Simulation summary

SrPd<sub>2</sub>Ge<sub>2</sub> in I4/mmm, tetragonal
functional: PBEsol
volume: 19 Å³/atom

NbWS2Se2 in P-6m2
functional: PBE+D3(BJ)
volume: 19 Å³/atom

ordered Sc<sub>0.6</sub>Al<sub>0.4</sub>N in C2/m, monoclinic
functional: PBEsol
volume: 10 Å³/atom

ordered AlP<sub>0.5</sub>Sb<sub>0.5</sub> in C2, monoclinic
functional: PET-MAD-S 1.6 (machine-learned potential)
volume: 25 Å³/atom

SrPbTi<sub>2</sub>O<sub>6</sub> in Fm-3m, cubic
functional: SevenNet-0+D3(BJ) (machine-learned potential)
volume: 12 Å³/atom

zinc silicon phosphide (ZnSiP<sub>2</sub>) in P3m1, trigonal
functional: MACE-MPA-0 (machine-learned potential)
volume: 20 Å³/atom

KB<sub>3</sub>H<sub>3</sub> in Fm-3m, cubic
functional: SCAN
volume: 12 Å³/atom
expt.: volume = 12.33 Å³/atom (diffraction)

B1 magnesium telluride
functional: PET-OMAD-S (machine-learned potential)
volume: 26 Å³/atom
expt.: MgTe (P63mc): volume = 33.00 Å³/atom (diffraction)

HfZrSe<sub>2</sub>Te<sub>2</sub> in Cm, monoclinic
functional: rev-vdW-DF2
volume: 28 Å³/atom

Ba2TiSnO6 in Fm-3m
functional: LDA
volume: 13 Å³/atom

indium monosulfide (InS) in Fm-3m, cubic
functional: r2SCAN
volume: 22 Å³/atom
expt.: InS (Pnnm): volume = 23.29 Å³/atom (diffraction)

Na<sub>4</sub>BrF<sub>3</sub> in Pm-3m, cubic
functional: vdW-DF-cx
volume: 18 Å³/atom